Crystal	Symmetry	System	Functional	Calculated bandgap [eV]	expt.
CaRh2GaGe (calcium rhodium gallium germanide)	No. 129	(100) slab, thickness t = 8.3 Å	r2SCAN-L	0.00	-
Li2RuSnO6	Pnn2	-	optPBE-vdW	0.00	-
Pd4Cu5 intermetallic	No. 71	(010) slab, thickness t = 8.0 Å	HISS	0.00	-
Pb3Sn2SeTe4	No. 44	(100) slab, thickness t = 6.7 Å	DFT-HSE06	0.00	-
BaAgSF	No. 129	(100) slab, thickness t = 4.2 Å	DFT-r2SCAN	1.71	-
CdMgZn4O6	Cm	-	DFT-PBEsol	0.70	-
Co5Pt2 intermetallic	No. 12	(001) slab, thickness t = 11.4 Å	DFT-HSE06	0.00	-
CaNbO4 (calcium niobium oxide)	No. 2	(110) slab, thickness t = 7.5 Å	DFT-HSE06	4.54	-
NiC4N2H8O4	No. 12	nanosheet, 1 ML	HSEsol	4.17	-
MgAc2O4 (magnesium actinium oxide)	No. 139	-	DFT-HSE06	3.86	-
PtPdTe4	-	(110) film, about 12 Å thick (on the ordered crystal's own axes), with S for the outermost Te	DFT-r2SCAN	0.00	-
PbCdSn2S4	Pm	sheet, 2 layers	HISS	0.18	-
C14 Laves phase KAg2	-	-	vdW-DF3-opt2	0.00	-
Hf8AlGa3N4 (hafnium aluminum gallium nitride)	No. 166	-	SCAN+rVV10	0.00	-
Sr2GeO4	No. 139	-	DFT-HSE06	4.63	-
MnSbTe	No. 14	(001) slab, thickness t = 5.9 Å	PBEsol+DMFT	0.00	-
ZrSnSe4 (zirconium tin selenide)	No. 36	nanosheet, 2-layer	rVV10	0.64	-
Ag2Cu3Al8 intermetallic	No. 65	(110) slab, thickness t = 20.5 Å	DFT-PBEsol	0.00	-
BeCN2	-	(100) surface slab, thickness: approx. 9 Å, indexing: ordered cell, substitution: Si for outermost C	DFT-HSE06	1.30	-
CaMg2Y3 intermetallic	No. 123	(110) slab, thickness t = 10.6 Å	DFT-HSE06	0.00	-
WPt2Ge3 (tungsten platinum germanide)	No. 26	-	HSE12s	0.00	-
Ru2Ni3Cu2	R3m	(11-20) surface, 5.2 Å film	DFT-PBEsol	0.00	-
K4In4As3P	No. 1	-	DFT-HSE06	0.90	-
GaTaO4 (gallium tantalum oxide)	No. 33	(010) slab, thickness t = 9.3 Å	HSE12	5.36	bulk GaTaO4 (P2/c): band gap = 4.61 eV (powder, diffuse reflectance)